intermetallic Ti2PdCu2 [#129] / PET-MAD-S 1.6 (machine-learned potential) / Hill shear modulus: 45.38 GPa / Young's modulus E in the Hill approximation: 122.7 GPa / second-order elastic constant C11: 157.1 GPa / second-order elastic constant C12: 141.4 GPa / second-order elastic constant C13: 108.2 GPa / second-order elastic constant C33: 213.7 GPa
Cu2NiPd4 [C2/m] / EAM (force field) / Hill shear modulus: 41.54 GPa / Young's modulus E in the Hill approximation: 114.6 GPa / maximum phonon frequency at Γ (simulation cell): 218.7 cm⁻¹ / mixing energy relative to Cu2Pd5 and Cu2Ni5 in the C2/m structure: 19.08 meV/atom / Poisson's ratio ν_H in the Hill approximation: 0.380 / v_L (polycrystal): 4.480 km s⁻¹
KNa2YBrCl5 [#1] / PET-MAD-S 1.6 (machine-learned potential) / Hill shear modulus: 7.50 GPa / Young's modulus E in the Hill approximation: 19.83 GPa / maximum phonon frequency at Γ (simulation cell): 264.4 cm⁻¹ / mixing energy relative to KNa2YCl6 and KNa2YBr6 in the R3 structure: -1.876 meV/atom / Poisson's ratio ν_H in the Hill approximation: 0.322 / v_L (polycrystal): 3.408 km s⁻¹
TaVP2O10 [P4mm] / MACE-MPA-0 (machine-learned potential) / Hill shear modulus: 50.87 GPa / Young's modulus E in the Hill approximation: 126.8 GPa / maximum phonon frequency at Γ (simulation cell): 1089 cm⁻¹ / Poisson's ratio ν_H in the Hill approximation: 0.246 / v_L (polycrystal): 5.864 km s⁻¹ / shear sound speed (polycrystalline): 3.402 km s⁻¹
cesium magnesium cadmium antimonide Cs2MgCdSb2 [#115] / DFT (r2SCAN) / Hill shear modulus: 11.46 GPa / Young's modulus E in the Hill approximation: 28.70 GPa / second-order elastic constant C11: 45.71 GPa / second-order elastic constant C12: 7.19 GPa / second-order elastic constant C13: 11.41 GPa / second-order elastic constant C33: 26.06 GPa
Al2Si2S5O [Cm] / Hartree-Fock / Hill shear modulus: 55.27 GPa / Young's modulus E in the Hill approximation: 138.0 GPa / maximum phonon frequency at Γ (simulation cell): 795.0 cm⁻¹ / mixing energy relative to AlSiO3 and AlSiS3 in the P-31m structure: 104.4 meV/atom / Poisson's ratio ν_H in the Hill approximation: 0.248 / v_L (polycrystal): 7.939 km s⁻¹
intermetallic Ti5CuNi2 [#139] / hybrid DFT (HSE06) / Hill shear modulus: 25.13 GPa / Young's modulus E in the Hill approximation: 71.16 GPa / maximum phonon frequency at Γ (simulation cell): 285.5 cm⁻¹ / Poisson's ratio ν_H in the Hill approximation: 0.416 / v_L (polycrystal): 5.362 km s⁻¹ / shear sound speed (polycrystalline): 2.035 km s⁻¹
wurtzite ZnO / DFT (r2SCAN) / Hill shear modulus: 42.00 GPa / Young's modulus E in the Hill approximation: 115.2 GPa / second-order elastic constant C11: 209.9 GPa / second-order elastic constant C12: 128.8 GPa / second-order elastic constant C13: 113.2 GPa / second-order elastic constant C33: 221.1 GPa; vs lab value: shear modulus = 45.6 GPa (polycrystal, 298 K), Young's modulus = 124 GPa (wurtzite), C11 = 206 GPa (wurtzite, 298 K), C12 = 121 GPa (wurtzite), C13 = 105.1 GPa (single crystal), C33 = 210.9 GPa (single crystal, 300 K)
lithium manganese titanium selenide Li2Mn2TiSe6 [#162] / MACE-MPA-0 (machine-learned potential) / Hill shear modulus: 20.48 GPa / Young's modulus E in the Hill approximation: 52.91 GPa / second-order elastic constant C11: 78.08 GPa / second-order elastic constant C12: 34.22 GPa / second-order elastic constant C13: 24.71 GPa / second-order elastic constant C33: 62.54 GPa
intermetallic PdNi7 [#166] / PET-OMat-S (machine-learned potential) / Hill shear modulus: 85.77 GPa / Young's modulus E in the Hill approximation: 224.8 GPa / second-order elastic constant C11: 333.3 GPa / second-order elastic constant C12: 141.4 GPa / second-order elastic constant C13: 118.5 GPa / second-order elastic constant C33: 355.6 GPa
Sc4Te3Se [C2/m] / PET-MAD-S 1.6 (machine-learned potential) / Hill shear modulus: 34.02 GPa / Young's modulus E in the Hill approximation: 87.63 GPa / maximum phonon frequency at Γ (simulation cell): 233.1 cm⁻¹ / mixing energy relative to ScTe and ScSe in the P63/mmc structure: 30.13 meV/atom / Poisson's ratio ν_H in the Hill approximation: 0.288 / v_L (polycrystal): 4.560 km s⁻¹
potassium lithium magnesium oxide KLiMgO2 [#12] / MACE-MPA-0+D3(BJ) (machine-learned potential) / Hill shear modulus: 31.40 GPa / Young's modulus E in the Hill approximation: 79.44 GPa / Poisson's ratio ν_H in the Hill approximation: 0.265 / v_L (polycrystal): 6.126 km s⁻¹ / shear sound speed (polycrystalline): 3.464 km s⁻¹ / Debye temperature from elastic wave velocities: 488.0 K
intermetallic Cs3K2LiBi2 [#166] / DFT (r2SCAN) / Hill shear modulus: 6.46 GPa / Young's modulus E in the Hill approximation: 16.31 GPa / second-order elastic constant C11: 24.50 GPa / second-order elastic constant C12: 7.72 GPa / second-order elastic constant C13: 2.36 GPa / second-order elastic constant C33: 29.34 GPa
intermetallic Ti4V2Co5Ir [#8] / PET-OMat-S (machine-learned potential) / Hill shear modulus: 57.71 GPa / Young's modulus E in the Hill approximation: 155.9 GPa / maximum phonon frequency at Γ (simulation cell): 306.4 cm⁻¹ / mixing energy relative to Ti6Co5Ir and V6Co5Ir in the Immm structure: 10.36 meV/atom / Poisson's ratio ν_H in the Hill approximation: 0.351 / v_L (polycrystal): 5.557 km s⁻¹
tantalum chromium molybdenum carbide TaCrMo4C4 [#10] / MACE-MPA-0 (machine-learned potential) / Hill shear modulus: 118.8 GPa / Young's modulus E in the Hill approximation: 310.9 GPa / maximum phonon frequency at Γ (simulation cell): 597.1 cm⁻¹ / mixing energy relative to TaMo2C2 and CrMo2C2 in the R-3m structure: -0.328 meV/atom / Poisson's ratio ν_H in the Hill approximation: 0.308 / v_L (polycrystal): 6.651 km s⁻¹
intermetallic Pd5Pt7Al4 [#38] / EAM (force field) (remark: doubtful) / Hill shear modulus: 58.13 GPa / Young's modulus E in the Hill approximation: 160.5 GPa / maximum phonon frequency at Γ (simulation cell): 302.3 cm⁻¹ / mixing energy relative to Pt3Al and Pd3Al in the P4/mbm structure: 20.31 meV/atom / Poisson's ratio ν_H in the Hill approximation: 0.380 / v_L (polycrystal): 4.645 km s⁻¹
intermetallic CoNi4Cu3 [#156] / EAM (force field) / Hill shear modulus: 65.60 GPa / Young's modulus E in the Hill approximation: 170.4 GPa / second-order elastic constant C11: 261.1 GPa / second-order elastic constant C12: 119.5 GPa / second-order elastic constant C13: 66.32 GPa / second-order elastic constant C33: 250.1 GPa
Ga4BP5 [#160] / PET-OMat-S (machine-learned potential) / Hill shear modulus: 53.61 GPa / Young's modulus E in the Hill approximation: 132.7 GPa / second-order elastic constant C11: 155.6 GPa / second-order elastic constant C12: 48.98 GPa / second-order elastic constant C13: 39.78 GPa / second-order elastic constant C33: 193.8 GPa
Mg2PtPd [Cmmm] / PET-OMAD-S (machine-learned potential) / Hill shear modulus: 52.29 GPa / Young's modulus E in the Hill approximation: 136.1 GPa / Poisson's ratio ν_H in the Hill approximation: 0.301
intermetallic Fe2Co7Al3 [#71] / PET-OMat-S (machine-learned potential) / Hill shear modulus: 85.68 GPa / Young's modulus E in the Hill approximation: 223.9 GPa / maximum phonon frequency at Γ (simulation cell): 354.3 cm⁻¹ / mixing energy relative to Fe3Al and Co3Al in the Fm-3m structure: -92.89 meV/atom / Poisson's ratio ν_H in the Hill approximation: 0.306 / v_L (polycrystal): 6.491 km s⁻¹
SbP3 [#146] / DFT (r2SCAN) / Hill shear modulus: 18.24 GPa / Young's modulus E in the Hill approximation: 46.89 GPa / second-order elastic constant C11: 65.34 GPa / second-order elastic constant C12: 32.26 GPa / second-order elastic constant C13: 22.10 GPa / second-order elastic constant C33: 50.04 GPa
tungsten titanium silicide WTiSi2 [#31] / MACE-MPA-0 (machine-learned potential) (remark: doubtful: it relaxed to a cell whose proportions differ from the given one's by over 8%) / Hill shear modulus: 76.46 GPa / Young's modulus E in the Hill approximation: 200.0 GPa / Poisson's ratio ν_H in the Hill approximation: 0.308 / v_L (polycrystal): 5.752 km s⁻¹ / shear sound speed (polycrystalline): 3.031 km s⁻¹ / Debye temperature from elastic wave velocities: 415.1 K
molybdenum boride MoB [#62] / SevenNet-0 (machine-learned potential) / Hill shear modulus: 76.70 GPa / Young's modulus E in the Hill approximation: 212.8 GPa / Poisson's ratio ν_H in the Hill approximation: 0.387 / v_L (polycrystal): 7.007 km s⁻¹ / shear sound speed (polycrystalline): 3.008 km s⁻¹ / Debye temperature from elastic wave velocities: 462.8 K; vs lab value: MoB (phase not stated): Debye temperature = 553 K (calorimetric, low-temperature specific heat); MoB (α, I41/amd): Young's modulus = 345 GPa (298 K)
Sc3AgAu2Al3 [P31c] / PET-OMAD-S (machine-learned potential) / Hill shear modulus: 40.76 GPa / Young's modulus E in the Hill approximation: 107.7 GPa / maximum phonon frequency at Γ (simulation cell): 299.9 cm⁻¹ / Poisson's ratio ν_H in the Hill approximation: 0.321 / v_L (polycrystal): 4.601 km s⁻¹ / shear sound speed (polycrystalline): 2.364 km s⁻¹
intermetallic Sc2IrNi2Pt [#12] / PET-OMat-S (machine-learned potential) / Hill shear modulus: 71.59 GPa / Young's modulus E in the Hill approximation: 187.9 GPa / maximum phonon frequency at Γ (simulation cell): 314.1 cm⁻¹ / Poisson's ratio ν_H in the Hill approximation: 0.312 / v_L (polycrystal): 4.959 km s⁻¹ / shear sound speed (polycrystalline): 2.589 km s⁻¹
yttrium lutetium aluminum nitride YLu5Al2N2 [#139] / MACE-MPA-0 (machine-learned potential) / Hill shear modulus: 75.88 GPa / Young's modulus E in the Hill approximation: 179.4 GPa / maximum phonon frequency at Γ (simulation cell): 423.0 cm⁻¹ / mixing energy relative to Y3AlN and Lu3AlN in the Pm-3m structure: 2.088 meV/atom / Poisson's ratio ν_H in the Hill approximation: 0.182 / v_L (polycrystal): 4.777 km s⁻¹
Pd2CuIn [P3m1] / PET-MAD-S 1.6 (machine-learned potential) / Hill shear modulus: 35.65 GPa / Young's modulus E in the Hill approximation: 97.55 GPa / second-order elastic constant C11: 144.6 GPa / second-order elastic constant C12: 99.33 GPa / second-order elastic constant C13: 106.3 GPa / second-order elastic constant C33: 224.7 GPa
magnesium cadmium zinc telluride MgCdZn3Te5 [#160] / PET-OMat-S+D3(BJ) (machine-learned potential) / Hill shear modulus: 16.33 GPa / Young's modulus E in the Hill approximation: 43.46 GPa / second-order elastic constant C11: 67.68 GPa / second-order elastic constant C12: 30.98 GPa / second-order elastic constant C13: 27.32 GPa / second-order elastic constant C33: 79.23 GPa
Fe8Ni [I4/mmm] / PET-OMat-S (machine-learned potential) / Hill shear modulus: 71.02 GPa / Young's modulus E in the Hill approximation: 182.1 GPa / second-order elastic constant C11: 199.5 GPa / second-order elastic constant C12: 102.5 GPa / second-order elastic constant C13: 113.5 GPa / second-order elastic constant C33: 193.8 GPa
intermetallic Sr4CaCdAl14 [#121] / SevenNet-0 (machine-learned potential) / Hill shear modulus: 14.81 GPa / Young's modulus E in the Hill approximation: 40.10 GPa / maximum phonon frequency at Γ (simulation cell): 315.4 cm⁻¹ / mixing energy relative to Sr2CaAl7 and Sr2CdAl7 in the P-4m2 structure: 0.053 meV/atom / Poisson's ratio ν_H in the Hill approximation: 0.354 / v_L (polycrystal): 4.617 km s⁻¹
LuPdAu3 [Cm] / PET-OMat-S (machine-learned potential) / Hill shear modulus: 39.78 GPa / Young's modulus E in the Hill approximation: 107.6 GPa / maximum phonon frequency at Γ (simulation cell): 127.8 cm⁻¹ / mixing energy relative to LuPd4 and LuAu4 in the I4/m structure: -31.94 meV/atom / Poisson's ratio ν_H in the Hill approximation: 0.352 / v_L (polycrystal): 3.327 km s⁻¹
CoCu6 [R-3m] / MEAM (force field) / Hill shear modulus: 55.25 GPa / Young's modulus E in the Hill approximation: 148.2 GPa / second-order elastic constant C11: 250.1 GPa / second-order elastic constant C12: 116.4 GPa / second-order elastic constant C13: 101.2 GPa / second-order elastic constant C33: 259.0 GPa